DFT results

| formula | symmetry | system | observed | functional | remark | result |
|---|---|---|---|---|---|---|
| Ti4AlC2Te | P-6m2 | - | - | OFR2 | - | density of electronic states g(E) within roughly 0.2 eV on either side of the Fermi level 0.311 states/eV per atom |
| MoTiSSe₃ | Pm | - | - | r2SCAN+rVV10 | - | density 5.599 g/cm3; mean nearest-neighbour distance 2.475 angstrom; unit-cell parameter a 5.869 angstrom; length of lattice vector b 3.393 angstrom; cell length c 6.147 angstrom; ∠(a, c) of the conventional cell 90.13 deg |
| VRhAuZn | I-4m2 | on the lattice of TaRhAuZn | - | BEEF-vdW | - | net spin moment 0.44 μB per atom |
| vanadyl phosphate (VPO₅) | P4₂/mbc | +2% uniaxial strain along [001], other dimensions held | - | r²SCAN | - | average electron effective mass 2.92 m_e |
| HfSi₅N₈ | F4̄3m | - | - | GFN1-xTB (tight binding) | - | Voigt–Reuss–Hill shear modulus 108.3 GPa; E_VRH 276.7 GPa; elastic stiffness c11 335.4 GPa; elastic stiffness c12 143.4 GPa; elastic stiffness c44 117.3 GPa |
| Pb₅ZnSe₆ | C2/m | +1% uniaxial strain along [001] | - | evGW0@PBEsol | - | computed VBM–CBM gap 0.84 eV |
| In5AlP3Sb3 | P3m1 | - | - | r²SCAN | - | density 5.004 g/cm3; mean nearest-neighbour distance 2.612 angstrom; unit-cell parameter a 4.348 angstrom; cell length c 21.47 angstrom; average distance from the Al site to its 4 nearest neighbors 2.527 angstrom |
| Ca2Ti2O5 | P4/mmm | - | - | r²SCAN | - | V/N 12.1 Å3/atom |
| TiNi₃ | R3̄m | - | - | PET-OMat-S (machine-learned potential) | - | lowest ω_opt(Γ) (< 0 if imaginary) 129.7 cm-1 |
| NaRhS₂ | R3̄m | - | - | QSGW | - | computed smallest valence-to-conduction band gap at the same k-point 2.440 eV |
| MgZrAu | P4/nmm | - | - | r²SCAN | - | formation energy from the elements -0.48 eV/atom |
| C4H6P10 | P21/c | - | - | r²SCAN | doubtful: it includes the strain energy of another functional's geometry | formation energy from the elements 0.28 eV/atom |
| AgTlVF₆ | F4̄3m | -3% biaxial strain in the (111) plane | - | r²SCAN | - | unit-cell parameter a 8.488 angstrom; density 5.206 g/cm3; mean nearest-neighbour distance 2.033 angstrom; smallest first-neighbour distance of vanadium 1.847 angstrom; maximum distance from V to its first-shell neighbors 1.862 angstrom; strain along the (111) plane normal 5.004 % |
| Hg₃Be₅S₇Se | P3m1 | +2.4% biaxial strain in the (10-10) plane | - | PET-MAD-S 1.6+D3(BJ) (machine-learned potential) | - | E(ε) − E(0) 9.914 meV/atom; mean biaxial stress (tension positive) 3.557 GPa |
| Ti₄Co₂AgIn₄ | P2/m | -1.2% biaxial strain in the (001) plane | - | r²SCAN | doubtful: the average over energy may be far from the value at the Fermi level itself, and can even change the other way | density of electronic states g(E) within roughly 0.4 eV on either side of the Fermi level 0.658 states/eV per atom |
| Li2SrCrO4 | I-42m | - | - | PBEsol | - | net spin moment 0.25 μB per atom |
| MgZn₄S₄Te | I4̄m2 | - | - | r²SCAN | - | average electron effective mass 0.20 m_e |
| Sr₂YScAg₄Zn₄ | C2/m | - | - | PET-OMat-S (machine-learned potential) | - | bulk elastic modulus 47 GPa |
| C₇H₅N₃O₆ | P1̄ | - | - | LDA | doubtful: it includes the strain energy of another functional's geometry | formation energy from the elements -0.27 eV/atom |
| SrMg2P2O8 | P-3 | - | - | MACE-MPA-0 (machine-learned potential) | - | formation energy from the elements -2.89 eV/atom |
| Rh₂NiCuAl₄ | Amm2 | at 20 GPa | - | r²SCAN | - | density of electronic states g(E) within roughly 0.2 eV on either side of the Fermi level 0.336 states/eV per atom |
| silicon phosphide (SiP) | Pnnm | at 8 GPa | SiP (Cmc21) at ambient pressure: volume 20.64 Å³/atom (293 K, diffraction) | HSE06 | - | V/N 16.1 Å3/atom |
| Zr₃NbFe₂ | P4/mmm | - | - | SevenNet-0 (machine-learned potential) | - | formation energy from the elements -0.05 eV/atom |
| Ag₃SiTe₄ | Pmn2₁ | - | - | r²SCAN | - | unit-cell parameter a 8.597 angstrom; length of lattice vector b 7.662 angstrom; cell length c 7.377 angstrom; density 5.892 g/cm3; mean nearest-neighbour distance 2.617 angstrom |